DFT results

At the r2SCAN-L level, Ga2InAsSb2 (Imm2) shows a V/N of 29.0 Å³ per atom.
At the DFT-PBEsol level, Tl₂MgCaBrCl₅ (P1) (at 3 gigapascals) shows a V/N of 24.6 Å³ per atom.
According to DFT-r2SCAN, Mg₂BaN₂ (P3̄m1) (at 12 gigapascals) has a V/N of 14.1 Å³ per atom.
According to BEEF-vdW, RuAsP (Pmn2₁) ((001) in-plane biaxial strain of +3%) has a V/N of 16.9 Å³ per atom.
At the r2SCAN+D3(BJ)-ATM level, KAlO2 (P63/mmc) shows a V/N of 11.0 Å³ per atom. Experiment gives KAlO2 (Pbca) a volume of 14.35 Å³/atom (300 K, diffraction).
At the DFT-r2SCAN level, In4AlGaAs4Sb2 (P1) shows a V/N of 28.5 Å³ per atom.
At the DFT-PBEsol level, TaNbGe (Fmmm) shows a V/N of 16.9 Å³ per atom.
According to SevenNet-l3i5 (machine-learned potential), BiMn₂Se (C2/m) has a V/N of 21.3 Å³ per atom.
According to DFT-r2SCAN, Al₄Rh₂Ir (Cmmm) has a V/N of 14.7 Å³ per atom.
According to MS-PBEl, SnAlO₃ (P3̄1m) has a V/N of 14.1 Å³ per atom.
According to SevenNet-0 (machine-learned potential), orthorhombic potassium niobate has a V/N of 13.7 Å³ per atom. Experimentally, KNbO3 (Amm2) has a volume of 12.94 Å³/atom (diffraction).
At the DFT-PBEsol level, ordered K₀.₅Na₀.₅TlO (Cm) shows a V/N of 21.5 Å³ per atom.
At the DFT-r2SCAN level, TiAgNaRb₂Te₄ (C222) shows a V/N of 37.9 Å³ per atom.
According to DFT-r2SCAN, AgCdVSO3 (P1) has a V/N of 18.0 Å³ per atom.
According to GAM, Ca₂SrS₃ (P3̄m1) has a V/N of 25.2 Å³ per atom.
According to PET-OMat-S (machine-learned potential), ordered Ge₀.₉Si₀.₁ (R3m) has a V/N of 23.5 Å³ per atom.
At the DFT-r2SCAN level, ordered CuHgInTe₀.₅S₂.₅ (P1) shows a V/N of 24.2 Å³ per atom.
At the DFT-r2SCAN level, NbZrSe₄ (I4̄m2) shows a V/N of 24.2 Å³ per atom.
According to mBEEF, ordered Mg₀.₅Cd₀.₅S (P4̄m2) has a V/N of 24.1 Å³ per atom.
According to DFT (LDA), ordered GeS₀.₅Te₀.₅ (R3m) (at 2 gigapascals) has a V/N of 21.1 Å³ per atom.
At the PET-MAD-S 1.6 (machine-learned potential) level, ordered Ge₀.₂₅Si₀.₇₅ (P4̄m2) (uniaxial strain ε = +2.4% along [100]) shows a V/N of 21.0 Å³ per atom.
According to DFT-r2SCAN, Zr2NiAu (P4mm) has a V/N of 18.2 Å³ per atom.
At the r2SCAN+rVV10 level, Zr₂As (I4/mmm) (at 4 gigapascals) shows a V/N of 19.0 Å³ per atom.
At the DFT-PBEsol level, AlFeMn₂ (P4/mmm) shows a V/N of 11.6 Å³ per atom.
According to SCAN, Heusler InAu₂Y (Fm3̄m) has a V/N of 20.6 Å³ per atom. As measured, it has a volume of 20.47 Å³/atom (diffraction).
According to DFT-r2SCAN, ordered TaPTe₀.₇₅Se₀.₂₅ (C2) has a V/N of 19.3 Å³ per atom.
According to HSE06+D3(BJ), ordered Mo₀.₅W₀.₅Se₀.₅S₁.₅ (Cm) has a V/N of 17.3 Å³ per atom.
According to DFT-PBEsol, WNbMo₈ (P1̄) has a V/N of 15.6 Å³ per atom.
At the GFN1-xTB (tight binding) level, ordered Ga₀.₇₅Al₀.₂₅N (P4̄3m) (uniaxial strain ε = +0.8% along [001]) shows a V/N of 12.8 Å³ per atom.
At the DFT-PBEsol level, BaY₂O₄ (barium yttrium oxide) (Fd3̄m) shows a V/N of 17.2 Å³ per atom.
According to MACE-MPA-0 (machine-learned potential), SiS₂ (silicon disulfide) (Pnnm) (remark: doubtful: it relaxed to a cell whose proportions differ from the given one's by over 8%) has a V/N of 18.7 Å³ per atom. In the lab, SiS2 (I-42d) shows a volume of 21.34 Å³/atom (diffraction).
At the DFT-PBEsol level, Nb3Mo (C2/m) shows a V/N of 16.9 Å³ per atom.